Simulation summary

AlGeTe (space group R-3m) | HSE06 hybrid DFT | computed minimum vertical gap between the valence and conduction bands: 1.28 eV | computed energy gap including spin-orbit interaction: 1.21 eV
Cu₃Fe₃Ga₂Te₈ (space group P-4) | r2SCAN meta-GGA (remark: the magnetic order is undecided) | maximum local magnetic moment: 3.37 Bohr magnetons | net magnetization: 0.00 T | absolute DOS spin polarization at EF: 0.00 % | lowest energy among non-FM spin configurations, referenced to FM: -65 meV per magnetic atom
Li₂Fe₃Ni₁₈B₆ (space group R-3m), (0001) facet | r2SCAN meta-GGA | ΔE_ads of undissociated H₂O at the r²SCAN level: -0.63 eV
LaNi₂P₂ (space group I4/mmm) | r2SCAN meta-GGA | volume: 16 A^3/atom; vs observed: volume = 15.47 Å³/atom (diffraction)
CuBO₂ (space group I-42d), (102) facet | r2SCAN meta-GGA | E_surf: 0.4 J/m^2
BiSc₄IrSb₄I₃₀ (space group P1) | r2SCAN with spin-orbit coupling | CBM spin splitting (r2SCAN): 16 meV | r2SCAN k-linear spin-splitting coefficient at the CBM: 0.21 eV Å | Rashba contribution to the spin texture at the conduction band edge (r2SCAN): 47 % | r²SCAN single-axis weight of the spin polarisation at the bottom of the conduction band: 97 % | overall single-axis fraction of the CBM spin texture (r2SCAN): 96 % | valley splitting Δv of the valence band edge at the r²SCAN level: 0.000 meV
Ba₂₇O₂₆(O₂) (space group I4/mmm) | an optimally tuned hybrid with spin-orbit coupling | computed band gap Eg: 4.0 eV
HfOS (space group P2₁3) | r2SCAN meta-GGA | computed minimum vertical gap between the valence and conduction bands: 4.00 eV